Formula  Symmetry  System  lab value  Theory  Remark  Result
CaYS2  P63/mmc  -  -  PET-OMAD-S (machine-learned potential)  -  shear modulus (Hill average) 37.63 GPa; Young's modulus (Hill average) 96.64 GPa; elastic constant C11 112.9 GPa; elastic constant C12 48.82 GPa; elastic constant C13 56.00 GPa; elastic constant C33 125.7 GPa
Nb2WSi6  C222  -  -  DFT (PBEsol)  -  energy of formation -0.57 eV per atom
rhombohedral La₃Se₂SF₃  R32, rhombohedral  fixed Y₃Se₂SF₃ cell  -  hybrid DFT (HSE06)  -  calculated smallest direct gap 1.904 eV
orthorhombic GaAlIn₂NAs₃  Pmm2, orthorhombic  -  -  DFT (PBEsol)  -  density of states within about 0.2 eV of the Fermi level 0.058 states/eV per atom
orthorhombic MgCd₅Te₆  C222, orthorhombic  +3% [010]/[001] shear strain  -  hybrid DFT (HSE06)  -  lowest optical phonon at the zone centre (negative if imaginary) 37.72 cm⁻¹
WC-type ZrSe  P6̄m2, hexagonal  -  -  hybrid DFT (HSE06)  -  volume 19.7 Å³ per atom
trigonal Cd₄Zn₂SSe₅  P3m1, trigonal  -  -  Stillinger-Weber (force field)  without LO-TO splitting  top optical phonon 416 cm⁻¹
monoclinic AlPO₄  P2₁, monoclinic  -  AlPO4 (phase not stated): formation enthalpy -1733.8 kJ/mol (single crystal, 298 K)  PBEsol+D3(BJ)  doubtful: it includes the strain energy of another functional's geometry  energy of formation -2.70 eV per atom
tetragonal AlInO₂  I4mm, tetragonal  +1% uniaxial strain parallel to [110]  -  DFT (PBEsol)  -  lowest optical phonon at the zone centre (negative if imaginary) 196.8 cm⁻¹; mean electronic relative permittivity 4.866; long-wavelength refractive index (mean over directions) 2.206
orthorhombic CaScGe₂  Amm2, orthorhombic  -  -  hybrid DFT (HSE06)  -  density of states within about 0.2 eV of the Fermi level 0.453 states/eV per atom; mean Fermi velocity 4.542 10⁵ m/s
cubic MgCaAuAg  F4̄3m, cubic  -  -  hybrid DFT (HSE06)  -  bulk modulus 54 GPa
tetragonal YZrIn  I4mm, tetragonal  -  -  DFT (r2SCAN)  -  density 6.377 g/cm³; mean distance to the nearest neighbour 3.177 Å; lattice constant a 3.455 Å; lattice constant c 12.87 Å; mean distance from the Y site to its 12 nearest neighbours 3.365 Å
monoclinic BaHBrCl  Pm, monoclinic  -  -  r2SCAN+D4  -  static permittivity 7.9
rock-salt SrO  Fm-3m  -0.8% uniaxial strain along [111]  SrO (Fm-3m): smallest direct gap 5.79 eV (at X, at an unstated temperature, by optical measurements, on a single crystal)  DFT (r2SCAN)  -  calculated smallest direct gap 3.867 eV
tetragonal Ti₄ZrN₄  I4/m, tetragonal  -1.5% (001) biaxial strain  -  DFT (PBEsol)  -  volume 10.6 Å³ per atom
tetragonal KAuC₂  P4₂/mmc, tetragonal  +1.2% (001) biaxial strain  -  DFT (r2SCAN)  -  energy relative to the unstrained cell 4.855 meV/atom; mean in-plane stress, positive in tension 2.561 GPa